Computed values

When Ge3 Se1 Sn2 Te4 (space group I4mm, tetragonal) is calculated with TASK, the calculated lowest direct bandgap is 0.230 eV.
In experiments on unstrained CdS (wurtzite, P63mc), the band gap is 2.41 eV (direct). When rock-salt CdS (space group Fm-3m) (+1% biaxial strain in the (111) plane) is calculated with SCAN0, the calculated lowest direct bandgap is 3.575 eV.
We ran GW (G0W0 from HSE06) on Al2 Sn1 Te1 (space group I-42d, tetragonal) and found that its calculated lowest direct bandgap is 1.935 eV.
When Li1 N1 O2 (space group Imm2, orthorhombic) is calculated with r²SCAN, the calculated lowest direct bandgap is 2.577 eV.
We ran HSE06 on Al1 Ga1 Te3 (space group Cc, monoclinic) (under biaxial strain of -2% in the (100) plane) and found that its calculated lowest direct bandgap is 1.464 eV, its strain energy is 4.943 meV/atom and its average of the two in-plane principal stresses (tension taken as positive) is -1.301 GPa.
When Lu1 O4 Sb1 (space group Cmmm, orthorhombic) (cell parameters taken from ScSbO4) is calculated with LDA, the calculated lowest direct bandgap is 2.048 eV.
When Ba1 Ca1 O1 Se1 (space group P63mc, hexagonal) is calculated with HSE06, the calculated lowest direct bandgap is 3.923 eV, the harmonic mean of the directional hole effective masses is 1.308 mₑ, the Hill-averaged shear modulus GH is 18.91 GPa, the Young's modulus E in the Hill approximation is 49.84 GPa, the C11 is 67.87 GPa and the C12 is 34.02 GPa.
We ran HSE06 on Al1 Au1 S2 (space group I-42d, tetragonal) and found that its calculated lowest direct bandgap is 1.910 eV.
We ran rev-vdW-DF2 on Ag1 H6 K1 Rb1 Rh1 (space group P3m1, trigonal) and found that its calculated lowest direct bandgap is 2.321 eV.
We ran PBEsol on B4 In1 P1 Sb4 (space group I-4, tetragonal) and found that its calculated lowest direct bandgap is 1.081 eV.
When ZrPdGe (space group F-43m) (on the lattice of ZrPdSn) is calculated with PBEsol, the calculated lowest direct bandgap is 1.164 eV.
When Bi1 Li2 P1 Sr2 (space group P-6m2, hexagonal) is calculated with HSE06, the calculated lowest direct bandgap is 1.472 eV.
When Cs2Li4Br5Cl (space group I-42m) (at 1 GPa) is calculated with LDA, the calculated lowest direct bandgap is 4.802 eV.
When Cd1 O6 Zn5 (space group Pmm2, orthorhombic) is calculated with HSE06, the calculated lowest direct bandgap is 2.000 eV.
When BiNbO4 (P-1) is measured, the band gap is 3.36 eV (powder, diffuse reflectance). When BiNbO4 (space group I41/a) is calculated with r2SCAN+rVV10, the calculated lowest direct bandgap is 3.412 eV.
When Ra4SbP3H4 (space group R3m) is calculated with DD-PBE0, the calculated lowest direct bandgap is 1.644 eV.
We ran HLE17 on As1 Cd1 Ga1 S1 (space group R3m, rhombohedral) (under biaxial strain of -2% in the (0001) plane) and found that its calculated lowest direct bandgap is 1.029 eV.
When As1 H1 Sr1 (space group P21/m, monoclinic) is calculated with QSGW, the calculated lowest direct bandgap is 2.114 eV.
We ran HSE06+D3(BJ) on HfZr4S3Se7 (space group P3m1) and found that its calculated lowest direct bandgap is 1.619 eV.
When Zn2PN3 (space group Cmc21) is calculated with HSE06, the calculated lowest direct bandgap is 4.992 eV.
We ran DD-r2SCANH on GeC2N4 (space group Pn-3m) and found that its calculated lowest direct bandgap is 7.917 eV.
When Cd3 Hg2 Se1 Te4 (space group R3m, rhombohedral) (under biaxial strain of -0.8% in the (10-10) plane) is calculated with HISS, the calculated lowest direct bandgap is 0.957 eV, the strain energy is 0.969 meV/atom and the average of the two in-plane principal stresses (tension taken as positive) is -0.578 GPa.
We ran r2SCAN+rVV10 on BiAsSe3 (space group R3m) and found that its calculated lowest direct bandgap is 0.559 eV.
In experiments on unstrained Ge1 N2 Zn1 (orthorhombic, Pna21), the band gap is 3.3 eV (direct). We ran HLE17 on Ge1 N2 Zn1 (space group R-3m, rhombohedral) (under biaxial strain of +1% in the (10-10) plane) and found that its calculated lowest direct bandgap is 1.567 eV.